Calculated properties

Within r²SCAN+rVV10, C₅H₉Cl₂N₃ (No. 14) is found to have a volume of 10.1 Å³ per atom. In the lab, it shows a volume of 10.50 Å³/atom (296 K, diffraction).
Cd1 I6 Th1 (No. 162) was studied in r²SCAN+rVV10, where its volume equals 42.8 Å³ per atom.
Au2 Mg3 Sr2 (No. 12) was studied in r2SCAN, where its volume equals 26.3 Å³ per atom.
Ac1 K1 O4 Sn1 (No. 107) was studied in r2SCAN, where its volume equals 15.4 Å³ per atom.
Within r²SCAN+rVV10, Cl6 Cs2 K1 Tl1 (No. 225) is found to have a volume of 33.1 Å³ per atom.
Within r²SCAN+rVV10, Ag1 Sb2 Sr1 (No. 129) is found to have a volume of 27.6 Å³ per atom.
RbTlSn2Br6 (C2/c) was studied in r²SCAN+rVV10, where its volume equals 36.3 Å³ per atom.
KGaCr2O8 (P-3) was studied in r2SCAN, where its volume equals 14.2 Å³ per atom.
Cl3 Cu1 Li2 (No. 44) was studied in r2SCAN, where its volume equals 19.9 Å³ per atom.
Within r2SCAN, Ti1 V1 Zn4 (No. 123) is found to have a volume of 14.2 Å³ per atom.
Cs2 H9 Re1 (No. 189) was studied in r2SCAN, where its volume equals 15.8 Å³ per atom.
Cs2 Cu2 O19 Si8 (No. 11) was studied in r2SCAN, where its volume equals 16.0 Å³ per atom.
Within r²SCAN+rVV10, As2 Fr2 V1 (No. 72) is found to have a volume of 36.8 Å³ per atom.
Fe2 Mo4 N1 (No. 227) was studied in r2SCAN, where its volume equals 12.9 Å³ per atom.
Within r2SCAN, CaEu2SbO6 (P21/c) is found to have a volume of 13.7 Å³ per atom.
Within r2SCAN, La12Co5Ge (Immm) is found to have a volume of 27.5 Å³ per atom.